Computed values

Q: What does PBEsol+D3(BJ) give for BeS in P-3m1 (-2% biaxial strain in the (0001) plane)?
A: The volume is 14.1 Å³ per atom.

Task: estimate the PBE0-1/3 result for AlAsO4 in F-43m.
Answer: volume 19.7 Å³ per atom
Experimentally, AlAsO4 (P3121) has a volume of 13.66 Å³/atom (diffraction).

Q: What does r2SCAN give for Co1 O2 Sn1 in P6<sub>3</sub>/mmc, #194?
A: The density of states within about 0.2 eV of the Fermi level is 0.146 states/eV per atom.

Task: estimate the r²SCAN-L result for Cd4 Mg2 Se1 Te5 in P3m1, #156.
Answer: volume 33.5 Å³ per atom

Q: What does PBEsol give for Pd9Al2In in Immm?
A: The transverse speed of sound in a polycrystal is 2.182 km/s and the elastic Debye temperature is 298.6 K.

Task: estimate the r2SCAN result for t-HfO<sub>2</sub>.
Answer: elastic constant C33 335.7 GPa, elastic constant C44 20.95 GPa and Poisson's ratio (Hill average) 0.350
As measured, HfO2 (phase not stated) has a Poisson's ratio of 0.2.

Task: estimate the HSE06 result for Sc7InN8 in Cmmm.
Answer: calculated smallest direct gap 1.485 eV

Task: estimate the SOGGA result for Nb4 Si4 Ta1 Ti1 in P4/m, #83.
Answer: density of states within about 0.2 eV of the Fermi level 0.553 states/eV per atom

Q: What does SevenNet-l3i5 (machine-learned potential) give for Au2 Sr1 Zn1 in R-3m, #166?
A: The volume is 24.1 Å³ per atom.

Q: What does MACE-MPA-0 (machine-learned potential) give for Cr2 Ni5 Pt1 in I4/mmm, #139?
A: The volume is 12.1 Å³ per atom.

Q: What does HSE06 give for C1 Ca2 La4 N1 Sn2 in I4/mmm, #139 (remark: without LO-TO splitting)?
A: The highest zone-center phonon frequency is 411 cm⁻¹.

Q: What does PBEsol give for Br5 Cl1 Cs2 Sn2 in Pmc2<sub>1</sub>, #26?
A: The volume is 35.1 Å³ per atom.

Q: What does WC give for YLiS2 in P2/m?
A: The mean electron effective mass is 0.68 electron masses.

Task: estimate the HSE12+SOC result for C2 N2 Nb3 V1 in P3m1, #156.
Answer: density of states within about 0.2 eV of the Fermi level 0.393 states/eV per atom

Q: What does HSEsol+SOC give for C2 Ge1 Si3 in Imm2, #44?
A: The calculated band gap is 0.00 eV.

Task: estimate the r²SCAN+rVV10 result for Cd3HgS3Te in R3m.
Answer: volume 27.3 Å³ per atom

Task: estimate the SevenNet-0 (machine-learned potential) result for Fe3 Ge3 Hf2 Ru3 Ti1 in Imm2, #44 (remark: without LO-TO splitting).
Answer: highest zone-center phonon frequency 245 cm⁻¹

Task: estimate the r2SCAN result for Au1 Cu1 La2 in Amm2, #38 (in the La<sub>2</sub>PtAu lattice).
Answer: resistivity at 300 K 37.0 μΩ cm

Q: What does PBEsol give for Al5 As4 Sb1 in R3m, #160 (in the Ga<sub>5</sub>As<sub>4</sub>Sb lattice)?
A: The calculated smallest direct gap is 0.785 eV.

Q: What does PBEsol give for C6 Mo1 Ti3 Zr2 in P4/mmm, #123?
A: The density of states within about 0.4 eV of the Fermi level is 0.329 states/eV per atom, the shear modulus (Hill average) is 182.4 GPa, the Young's modulus (Hill average) is 444.4 GPa, the elastic constant C11 is 488.3 GPa, the elastic constant C12 is 180.7 GPa and the elastic constant C13 is 116.2 GPa.

Task: estimate the HSE06 result for GaAl3N2P2 in Pm.
Answer: calculated smallest direct gap 1.642 eV

Q: What does PBEsol give for As1 Ga2 In2 Sb3 in Pmm2, #25 ((100) plane strained biaxially by +1%)?
A: The volume is 30.3 Å³ per atom.

Task: estimate the HSEsol result for Cu2 Hf1 Rb2 S4 in C222, #21 (ε_[001] = -1.5%, uniaxial).
Answer: volume 23.5 Å³ per atom

Task: estimate the rVV10 result for Br1 H1 Hg1 in P1, #1 (in the HgHI lattice).
Answer: mean distance to the nearest neighbour 2.100 Å and mean distance from the Br site to its 9 nearest neighbours 3.416 Å

Task: estimate the r2SCAN result for Cu4 Mg3 Zr1 in Im-3m, #229.
Answer: calculated band gap 0.00 eV

Q: What does SevenNet-0+D3(BJ) (machine-learned potential) give for As2 Br1 C1 Cl1 Sr2 in Cm, #8 (remark: doubtful: it relaxed to a cell whose proportions differ from the given one's by over 8%; without LO-TO splitting)?
A: The highest zone-center phonon frequency is 1056 cm⁻¹.

Q: What does PET-OMAD-S (machine-learned potential) give for Mg3 Pd4 Y1 in P4/mmm, #123?
A: The formation energy is -0.74 eV per atom.

Task: estimate the r2SCAN result for Ag2 Zn1 in I4/mmm, #139 ((100) plane strained biaxially by +1.2%).
Answer: volume 16.2 Å³ per atom

Task: estimate the G0W0+BSE result for B2 Ge1 Mg1 N4 in I-42m, #121 (ε_[100] = +1.2%, uniaxial).
Answer: refractive index at 589 nm with excitons 2.281

Task: estimate the PET-OMat-S (machine-learned potential) result for Sc3FeRh2 in P4/mmm.
Answer: elastic constant C44 44.38 GPa, Poisson's ratio (Hill average) 0.305, longitudinal speed of sound in a polycrystal 5.425 km/s, transverse speed of sound in a polycrystal 2.871 km/s and elastic Debye temperature 377.0 K

Q: What does PET-MAD-S 1.6 (machine-learned potential) give for Y2GaGe in Amm2?
A: The bulk modulus is 67 GPa.

Q: What does PBEsol give for Al1 Ga6 In1 N8 in P-42m, #111?
A: The formation energy is -0.60 eV per atom.